Simulation summary

* NaBiS2 (space group R-3m), (11-20) surface, 4.0 Å film: revPBE+D3(BJ) calculated band gap E<sub>g</sub> 2.36 eV [experimental value: NaBiS2 (alloy, Fm-3m): band gap 1.4 eV (nanostructure, optical absorption)]
* B3 AlSb, neutral point defect Al<sub>Sb</sub>, 32-atom supercell: LAK (remark: doubtful) net μ<sub>spin</sub> per cell 0.242 Bohr magnetons, largest local magnetic moment (spin contribution) 0.016 Bohr magnetons
* corundum-type Ga<sub>2</sub>O<sub>3</sub>: PBE0@PBE calculated band gap E<sub>g</sub> 5.18 eV [experimental value: band gap 5.1 eV (α, corundum)]
* TiCrV<sub>2</sub>O<sub>8</sub> (space group C2/m, no. 12): GGA-PBE magnetic moment 0.32 μB per atom
* rock-salt InN(110), 6.6 Å thick film: DFT-LDA N(E) within ~0.2 eV of E<sub>F</sub> 0.189 states/eV per atom
* Ta2NbC3 (space group C2/m), (100) surface, 6.7 Å film: r²SCAN N(E) within ~0.2 eV of E<sub>F</sub> 0.310 states/eV per atom
* GaAlInP<sub>3</sub>(11-20) (space group P3m1, no. 156), 4.0 Å thick film: GGA-PBE electron affinity χ 3.70 eV
* cubic BaCl<sub>2</sub> (space group Fm-3m, no. 225), neutral point defect Cl<sub>i</sub>, 24-atom supercell: PBE+D3(BJ) net μ<sub>spin</sub> per cell 1 Bohr magnetons, largest local magnetic moment (spin contribution) 0.489 Bohr magnetons
* VBr<sub>3</sub>, nanosheet: HSE (remark: doubtful: the cells may be in different spin or electronic states, so their differences needn't come from the stated change) ionization energy 7.55 eV
* zinc-blende GaSb (space group F-43m), (110) surface, 6.5 Å film: DFT-LDA work function Φ 4.88 eV [experimental value: work function 4.76 eV (single crystal, (110) face, p-type)]
* 3R-TaS<sub>2</sub>, nanosheet, 1 monolayer: r²SCAN+D3(BJ) mean nearest-neighbour distance 2.470 Å, z<sub>max</sub> − z<sub>min</sub> of the atomic positions 3.104 Å, cell length a 3.328 Å
* ZrMoS<sub>4</sub> (space group Pmma, no. 51), nanosheet, 1 monolayer: DFT-LDA N(E) within ~0.2 eV of E<sub>F</sub> 0.584 states/eV per atom
* theta-Al2O3 (space group C2/m), (110) surface, 8.6 Å film: HSE06@PBE electron affinity χ 2.87 eV [experimental value: Al2O3 (phase not stated): electron affinity 1 eV]
* Hg<sub>2</sub>P<sub>3</sub>Cl (space group C2/c, no. 15): HSE06@PBE calculated minimum direct band gap 2.277 eV
* Nb3Ir (space group Pm-3n), Au substituting for Ir, 1 in 8: GGA-PBEsol cell length a 5.121 Å, mean distance between the dopant and its 12 nearest neighbours 2.900 Å, volume change per atom 0.448 %
* MgTiO<sub>3</sub>, nanosheet: GGA-PBEsol electron affinity χ 1.67 eV
* SnGeSi<sub>4</sub> (space group Cm, no. 8): GGA-PBEsol average volume per atom 22.6 Å³/atom
* tetragonal WSi<sub>2</sub> (space group I4/mmm, no. 139): GGA-PBEsol N(E) within ~0.4 eV of E<sub>F</sub> 0.132 states/eV per atom
* Hg<sub>2</sub>CdTe<sub>3</sub> (space group C2, no. 5), neutral point defect Hg<sub>Cd</sub>, -1.2% biaxial strain in the (001) plane of the ordered structure, 24-atom supercell: GGA-PBEsol calculated largest energy gap near the Fermi level 0.534 eV, calculated gap between the highest occupied and lowest unoccupied levels 0.534 eV
* Sb4Se3Te3 (space group Pm), sheet, 2 layers: PBE+D3(BJ) (remark: doubtful) electron affinity χ 4.80 eV
* TiNbCN (space group P4/mmm, no. 123), point defect W<sub>Nb</sub>, 1 out of 8: GGA-PBEsol N(E) within ~0.4 eV of E<sub>F</sub> 0.389 states/eV per atom
* Ti<sub>4</sub>GeSi<sub>7</sub> (space group C2, no. 5): revPBE N(E) within ~0.4 eV of E<sub>F</sub> 0.365 states/eV per atom
* zinc-blende SiGe: GGA-PBE longitudinal sound velocity v<sub>l</sub> (polycrystalline) 6.261 km s⁻¹, v<sub>t</sub> (polycrystal) 3.823 km s⁻¹, Θ<sub>D</sub> (elastic) 447.9 K
* ZnSnN2 (space group P3m1), (11-20) surface, 5.1 Å film: r²SCAN ionization energy 5.54 eV
* Ag<sub>3</sub>Zn, slab model of the (111) surface, thickness of about 9 Å, with substitution of the outermost Ag by Pt: DFT-LDA (remark: doubtful) N(E) within ~0.2 eV of E<sub>F</sub> 0.362 states/eV per atom
* GeC<sub>2</sub>Si<sub>3</sub>N<sub>8</sub> (space group Pm, no. 6): r²SCAN calculated band gap E<sub>g</sub> 2.05 eV
* β-InSe (space group P63/mmc), sheet, 3 layers: PBE+D3(BJ) m<sub>e</sub>* 0.14 m_e
* Ta3AlC2 (space group P63/mmc), Si substituting for Al, 1 in 8: DFT-LDA N(E) within ~0.4 eV of E<sub>F</sub> 0.216 states/eV per atom
* IrSn4 (space group Ccce), (001) surface, 12.6 Å film: rev-vdW-DF2 work function Φ 4.37 eV
* HfTiO<sub>4</sub>(100) (space group Pmma, no. 51), 7.8 Å thick film: GGA-PBE calculated band gap E<sub>g</sub> 2.45 eV [experimental value: HfTiO4 (orthorhombic, Pbcn): optical gap 3.42 eV (film, annealed, indirect allowed transition, XPS Hf:Ti 0.38:0.62, optical absorption)]
* Rh<sub>2</sub>P (space group Fm-3m, no. 225), neutral point defect V<sub>Rh</sub>, 24-atom supercell: GGA-PBEsol N(E) within ~0.4 eV of E<sub>F</sub> 0.356 states/eV per atom
* ZrSSe (space group P3m1, no. 156), nanosheet, 1 monolayer: rSCAN (remark: doubtful: it includes the strain energy of another functional's geometry) E<sub>form</sub> -1.69 eV per atom